Computed values

GGA-PBEsol run on IrNiCu (space group I4mm), at 2.5 GPa finished: volume = 11.9 Å³/atom
LDA run on hexagonal PtYP (space group P-6m2, No. 187) finished: volume = 18.2 Å³/atom
PBEsol on HSE06 bands + spin-orbit coupling run on rhombohedral ordered Ga0.5Al0.5BN2 (space group R3m, No. 160), external pressure of 10 GPa finished: electron mobility at 300 K (mean over directions) = 265.2 cm²/(V s), electron mobility at 300 K (in the basal plane) = 229.8 cm²/(V s), electron mobility at 300 K (along c) = 336.1 cm²/(V s), hole mobility at 300 K (mean over directions) = 32.81 cm²/(V s), hole mobility at 300 K (in the basal plane) = 48.17 cm²/(V s), hole mobility at 300 K (along c) = 2.107 cm²/(V s)
rVV10 run on monoclinic PtV2S4Se2 (space group C2/m, No. 12) finished: volume = 19.6 Å³/atom
LAK run on rhombohedral HfCaSb2 (space group R3m, No. 160), constrained to the CaTiSb2 lattice finished: density of states within about 0.2 eV of the Fermi level = 0.229 states/eV per atom, mean Fermi velocity = 6.332 10⁵ m/s
r2SCAN+rVV10 run on rhombohedral PtNiF6 (space group R-3, No. 148), +1.5% (10-10) biaxial strain, out-of-plane dimension fixed finished: net moment = 0.25 μB/atom; vs measured: unstrained PtNiF6 (LiSbF6 type, R-3): saturation moment per atom = 0.136 μB (4.2 K, magnetization vs 1/H)
RPA@r2SCAN run on Co3AlGa2 (space group P-3m1) finished: energy of mixing from CoAl and CoGa in the Pm-3m structure = -2.758 meV/atom
r²SCAN run on BeCu2SnSeS3 (space group P1), at 5 GPa finished: volume = 18.1 Å³/atom
GGA-PBEsol run on monoclinic SnCsH (space group P21/m, No. 11) finished: lowest optical phonon at the zone centre (negative if imaginary) = 48.83 cm⁻¹
r²SCAN run on cubic PbSnSr6NF (space group F-43m, No. 216) (remark: doubtful: the gap is so narrow that the bands may be inverted) finished: hole mass (harmonic mean over directions) = 0.060 m_e
r2SCAN+D3(BJ)+SOC run on monoclinic ordered In0.5Ga0.5P0.25Sb0.75 (space group Cm, No. 8), external pressure of 3 GPa finished: calculated band gap = 0.55 eV
r²SCAN run on wolframite-type magnesium wolframate, (001) plane strained biaxially by +1% finished: volume = 11.1 Å³/atom; vs measured: unstrained MgWO4 (P2/c): volume = 10.98 Å³/atom (diffraction)
HSE run on monoclinic LiKRbAs (space group P21/m, No. 11) finished: bulk modulus = 16 GPa
GGA-PBEsol run on HfTa3Si2 (space group Fmm2) finished: lowest optical phonon at the zone centre (negative if imaginary) = 107.5 cm⁻¹, electron-phonon coupling constant λ = 0.415, electrons' mean free path at 300 K = 4.592 nm
GGA-PBEsol run on cubic SnNiNb (space group F-43m, No. 216) finished: lowest optical phonon at the zone centre (negative if imaginary) = 194.8 cm⁻¹
r²SCAN run on hexagonal AuSrP (space group P-6m2, No. 187) finished: volume = 23.1 Å³/atom
r²SCAN run on monoclinic ordered TaSi0.75Ge0.25 (space group C2/m, No. 12) finished: volume = 16.0 Å³/atom
HSE12s run on tetragonal V2HfN (space group P4/nmm, No. 129) finished: calculated band gap = 0.00 eV
HSE run on rhombohedral AuCo3Ca2 (space group R-3m, No. 166), (10-10) plane strained biaxially by +1% finished: density of states within about 0.2 eV of the Fermi level = 0.231 states/eV per atom, spin polarisation near the Fermi level = 11.61 %, largest spin moment on one atom = 1.908 μB, energy relative to the unstrained cell = 1.499 meV/atom, mean in-plane stress, positive in tension = 1.180 GPa
r2SCAN+D3(BJ) run on monoclinic Ba2Sb2O5 (space group P21/c, No. 14) finished: mean electronic relative permittivity = 4.569, long-wavelength refractive index (mean over directions) = 2.137
SOGGA run on Cu2Al2SeS3 (space group C2), -1% uniaxial strain along [010] finished: energy relative to the unstrained cell = 0.362 meV/atom, uniaxial stress, positive in tension = -0.578 GPa
PET-OMat-S (machine-learned potential) run on cubic Zn3Au (space group Pm-3m, No. 221) finished: lowest optical phonon at the zone centre (negative if imaginary) = 65.05 cm⁻¹
optB86b-vdW run on tetragonal Cd5OSe4 (space group I-4m2, No. 119) (remark: doubtful: it includes the strain energy of another functional's geometry) finished: energy of formation = -0.62 eV/atom
LDA run on CuAu-ordered copper indium disulfide (space group P-4m2, No. 115) (remark: doubtful: the gap is so narrow that the bands may be crossed or inverted) finished: calculated smallest direct gap = 0.029 eV; vs measured: CuInS2 (tetragonal, I-42d): band gap = 1.5 eV (direct)
GGA-PBEsol run on orthorhombic CdBeSeTe (space group Pmm2, No. 25), (100) plane strained biaxially by +1% (remark: without LO-TO splitting) finished: top optical phonon = 459 cm-1
PET-OMat-S (machine-learned potential) run on tetragonal ordered Hf0.5Ti0.5NiGe2 (space group P4mm, No. 99) finished: energy of formation = -0.48 eV/atom
BLYP run on tetragonal AgCo2Hf (space group P4/mmm, No. 123), constrained to the HfCo2Cu lattice finished: net moment = 0.19 μB/atom
r²SCAN run on trigonal Ga3AgSc2 (space group P3m1, No. 156) finished: density = 6.131 g/cm³, mean distance to the nearest neighbour = 2.669 Å, lattice constant a = 4.337 Å, lattice constant c = 6.767 Å, mean distance from the Ag site to its 10 nearest neighbours = 2.845 Å
PET-OMat-S+D3(BJ) (machine-learned potential) run on tetragonal beryllium monoxide (space group P42/mnm, No. 136), (100) plane strained biaxially by +1.2% finished: energy relative to the unstrained cell = 2.525 meV/atom, mean in-plane stress, positive in tension = 4.645 GPa
HSEsol run on rhombohedral Al3B2P3As2 (space group R3m, No. 160), (0001) plane strained biaxially by -1.5% finished: calculated band gap = 0.65 eV
r2SCAN+rVV10 run on Cd3Mn3Se4Te2 (space group P3m1) (remark: not the ground state) finished: largest spin moment on one atom = 4.523 μB
r²SCAN run on tetragonal Ti5HfC3N3 (space group P4mm, No. 99) finished: resistivity from phonons at 300 K (in the basal plane) = 29.56 μΩ cm, resistivity from phonons at 300 K (along c) = 20.53 μΩ cm, electron-phonon coupling constant λ = 0.661, electrons' mean free path at 300 K = 4.402 nm